We ran r²SCAN+rVV10 on KOsP (P4/nmm) and found that its magnitude of CQ(Os) is 517 MHz and its highest NQR transition frequency for Os is 258 MHz.

We ran r²SCAN with HSE06 band edges on Cl replacing O in Be1 Cd2 O3 (Cmc2₁) (8b site (0.14, 0.19, 0.55), under growth conditions most favorable to the defect) (remark: further charges may be stable) and found that its formation energy at the VBM for charge state +1 is -1.12 eV and its formation energy at the VBM for charge state 0 is 0.99 eV.

When Ni replacing Ta in amorphous O₇₁.₄₃Ta₂₈.₅₇ (arithmetic mean over sites) is calculated with HSE (remark: this method failed its lab check; a learned potential made the glass; the carrier often lies away from the defect; often metastable), the (-3/-4) charge transition level above the VBM is 4.86 eV and the (-3/-4) charge transition level below the CBM is 0.03 eV.

When holes in Bi2 In2 Se5 (P3̄m1) is calculated with r²SCAN + SOC (remark: The undoped crystal's own electrons and holes change the coefficient by 10 μV/K or more up to 10²⁰ per cm³ at 300 K, up to 10²¹ at 600 K and up to 10²¹ at 900 K, and the second set's often at heavier doping and lower temperature too. Those values, of which some even have their sign reversed, hang on the overlap, and on giving electrons and holes the same relaxation time. r2SCAN can close a real gap. HSE06 gives these bands no gap), the 300 K Seebeck coefficient when doped to 1e+19 carriers per cubic centimeter is 6 μV/K.

We ran r²SCAN+rVV10 with HSE06 band edges on Mn replacing Y in Se3 Y2 (Fddd) (Wyckoff position 16g (0.12, 0.12, 0.04), chemical potential limit giving the lowest defect formation energy) and found that its defect formation enthalpy with the Fermi energy at midgap is 0.72 eV.

We ran r²SCAN with HSE06 band edges on Ho on Zr's site in Hf3ZrO8 (I-42m) (in the growth that favours it most) and found that its defect formation enthalpy with the Fermi energy at midgap is -0.59 eV.

Experiment gives AlVTe2O8 (P21/c) a band gap of 2.9 eV (UV-vis diffuse reflectance). We ran evGW0 on AlVTe2O8 (P21/c) (on the r2SCAN+rVV10 structure) and found that its calculated energy band gap is 4.9 eV.

We ran r²SCAN on In1 Ni2 Sm2 (Cmmm) and found that its hull distance is 0.0 meV atom⁻¹.

When Fe1 Mg1 Y2 (P4/mmm) is calculated with r²SCAN, the hull distance is 110 meV atom⁻¹, the N(EF) is 0.68 per eV per atom and the Sommerfeld constant without mass enhancement is 6.40 mJ/(mol K²).

We ran r²SCAN + SOC on Ga1 Ni6 Zn1 (P4/mmm) and found that its magnetocrystalline anisotropy constant is 0.061 MJ/m³ and its magnetocrystalline anisotropy (MCA) is 0.0056 meV per magnetic atom.

When Mn1 Sc6 Zn5 (Immm) is calculated with r²SCAN + SOC, the μ_orb of Mn (spins ∥ a) is 0.015 Bohr magnetons and the m_orb(Mn) for M ∥ c is 0.013 Bohr magnetons.

When Au2 In1 Rh1 (P4/mmm) is calculated with r²SCAN, the zz component of the Au electric-field-gradient tensor in its principal axis system is 14.8 ×10²¹ V/m², the Au quadrupolar asymmetry parameter ηQ is 0.92, the magnitude of CQ(Au) is 196 MHz and the highest NQR transition frequency for Au is 111 MHz.